Calculated properties

1. Co2Ga2Ge (space group No. 116): PBE V/N 14 Å³ per atom
2. Dy2OS2 (space group No. 14): r2SCAN V/N 19 Å³ per atom; vs expt.: volume 19.29 Å³/atom (diffraction)
3. Ni2GeCl6 (space group No. 58): r2SCAN+U+rVV10 V/N 21 Å³ per atom
4. TlCu2GaSe4 (space group Pmn21): r2SCAN V/N 24 Å³ per atom